Calculated properties

We ran HSE06 hybrid DFT on LaCu2Ga3 [No. 191] (+0.8% biaxial strain in the (10-10) plane) and found that its theoretical E_gap is 0.0 eV.
We ran r2SCAN0 on ordered Al2Se0.5S2.5 [No. 8] and found that its theoretical E_gap is 3.0 eV.
We ran r2SCAN meta-GGA on SrAgZn [No. 129] and found that its theoretical E_gap is 0.0 eV.
We ran HSEsol+SOC on Ga4BAs3Sb2 [No. 8] and found that its theoretical E_gap is 0.8 eV.
We ran evGW0@r2SCAN on ordered PbHg2Se1.5S1.5 [No. 1] (+3% biaxial strain in the (001) plane) and found that its theoretical E_gap is 2.2 eV.
We ran MS-PBEl on SrRhCoP2 [No. 119] and found that its theoretical E_gap is 0.0 eV.
We ran HSE06 hybrid DFT on SnZnSe2 [No. 160] (on the lattice of SnZnS2) and found that its theoretical E_gap is 0.8 eV.
When ordered MgS0.25Se0.25Te0.5 [No. 156] is calculated with HSE06 hybrid DFT, the theoretical E_gap is 2.6 eV.
We ran SOGGA11 on BaRhCu2 [No. 160] and found that its theoretical E_gap is 0.0 eV.
When barium hexafluorostannate (BaSnF6) [No. 166] (+2% uniaxial strain along [11-20], other dimensions held) is calculated with r2SCAN meta-GGA, the theoretical E_gap is 6.1 eV.
When aluminum monoxide (AlO) [No. 71] is calculated with HSE06 hybrid DFT, the theoretical E_gap is 2.8 eV.
Experiment gives CuGaSe2 (I-42d) a band gap of 1.68 eV (chalcopyrite). We ran DFT-LDA on chalcopyrite copper gallium diselenide [No. 122] and found that its theoretical E_gap is 0.2 eV.
In experiments on unstrained BP (F-43m), the band gap is 2.0 eV (298 K). When zinc-blende boron phosphide [No. 216] (+3% shear strain between [110] and [001]) is calculated with PBEsol+D3(BJ), the theoretical E_gap is 0.9 eV.
We ran r2SCAN+SOC on HfCuSi2 [No. 129] and found that its theoretical E_gap is 0.0 eV.
We ran r2SCAN+rVV10 on Ca2LaNi [P4mm] and found that its theoretical E_gap is 0.0 eV.
When YCo2NiB [No. 123] is calculated with HSE06 hybrid DFT, the theoretical E_gap is 0.0 eV.
When CoNi3Pd2 [P2/m] is calculated with HISS (remark: doubtful: the cell isn't fully relaxed), the theoretical E_gap is 0.0 eV.
When CdGaSbSe [No. 160] (-1% biaxial strain in the (0001) plane) is calculated with DFT (PBEsol) (remark: doubtful: the gap is so narrow that the bands may be crossed or inverted), the theoretical E_gap is 0.1 eV.
When NaRuF6 [R-3] (+1% biaxial strain in the (0001) plane) is calculated with r2SCANh, the theoretical E_gap is 3.2 eV.
When Ti4WCu3 [No. 123] (on the lattice of Ti4WZn3) is calculated with HSE06 hybrid DFT, the theoretical E_gap is 0.0 eV.
We ran DFT-LDA on ordered SnS1.75Te0.25 [No. 160] and found that its theoretical E_gap is 0.2 eV.
Experiment gives unstrained Li2O (Fm-3m) a band gap of 8.0 eV. When antifluorite lithium oxide (+4.5% uniaxial strain along [001]) is calculated with r2SCAN meta-GGA, the theoretical E_gap is 5.6 eV.
We ran GW (G0W0@r2SCAN) on Ba2Sr2Ti2Te7Se [P1] and found that its theoretical E_gap is 2.4 eV.
When ordered Mg0.6Hg0.4Se [No. 160] is calculated with r2SCAN meta-GGA, the theoretical E_gap is 0.8 eV.
We ran PBEsol+DMFT on ordered Hf0.5Ti0.5Zn [No. 123] and found that its theoretical E_gap is 0.0 eV.
As measured, unstrained InSe (rhombohedral, R3m) has a band gap of 1.32 eV (indirect). When 3R-indium monoselenide (+2.4% biaxial strain in the (0001) plane) is calculated with mTASK, the theoretical E_gap is 1.2 eV.
We ran HSE06 hybrid DFT on ordered KI1.5Cl0.5 [No. 2] and found that its theoretical E_gap is 2.5 eV.
When L10 iron platinum (+1% uniaxial strain along [100]) is calculated with r2SCAN+SOC, the theoretical E_gap is 0.0 eV.
When chalcopyrite beryllium silicon nitride (-1% biaxial strain in the (110) plane) is calculated with HSE06 hybrid DFT, the theoretical E_gap is 4.8 eV.
We ran r2SCAN meta-GGA on Sc2GaP [No. 63] (-1% biaxial strain in the (001) plane) and found that its theoretical E_gap is 0.0 eV.
We ran HSE06 hybrid DFT on RuPt [P-6m2] and found that its theoretical E_gap is 0.0 eV.
When ZnTiO3 (R-3) is measured, the band gap is 3.1 eV. We ran M11 on zinc metatitanate (ZnTiO3) [No. 62] and found that its theoretical E_gap is 9.5 eV.